Li3Mg2Zn7In3Se2S13 (P1)
functional: r²SCAN+rVV10
magnetic moment: 0.00 μB/atom

LaIr3B (R3m)
functional: r2SCAN meta-GGA
magnetic moment: 0.00 μB/atom

Rb3Mo2O8 (C2/m)
functional: r²SCAN+U
remark: the magnetic order is undecided
magnetic moment: 0.08 μB/atom

Zn29GeTe24S6 (C2)
functional: HSEsol
magnetic moment: 0.00 μB/atom

Al26O38(O2) (C2/m)
functional: r2SCAN meta-GGA
magnetic moment: 0.00 μB/atom

La3Y3O8(NO3)2 (P-1)
functional: r2SCAN meta-GGA
magnetic moment: 0.00 μB/atom

La2NiMnO6 (P21/c)
functional: r²SCAN+U
magnetic moment: 0.50 μB/atom
measured: saturation moment per atom 0.42 μB (polycrystal, magnetization at 5 K)

Eu2HoTaO6 (P21/c)
functional: r2SCAN meta-GGA
remark: 4f moments left out
magnetic moment: 0.00 μB/atom

Zn(NH2)F (Pmm2)
functional: r2SCAN meta-GGA
magnetic moment: 0.00 μB/atom

MgNiW4N8 (P2/m)
functional: r2SCAN meta-GGA
magnetic moment: 0.00 μB/atom

LaYSc2O6 (Pmc21)
functional: PBE0
magnetic moment: 0.00 μB/atom

La2Ir2O (Fd-3m)
functional: r2SCAN meta-GGA
magnetic moment: 0.00 μB/atom

Mg2ZnS3 (Cc)
functional: r2SCAN meta-GGA
magnetic moment: 0.00 μB/atom

PbMg3Ti4O12 (R-3)
functional: r2SCAN meta-GGA
magnetic moment: 0.00 μB/atom

Y2CoSiI2 (R3m)
functional: r2SCAN meta-GGA
remark: the magnetic order is undecided
magnetic moment: 0.09 μB/atom

Zr25Te48 (P3)
functional: r2SCAN meta-GGA
magnetic moment: 0.00 μB/atom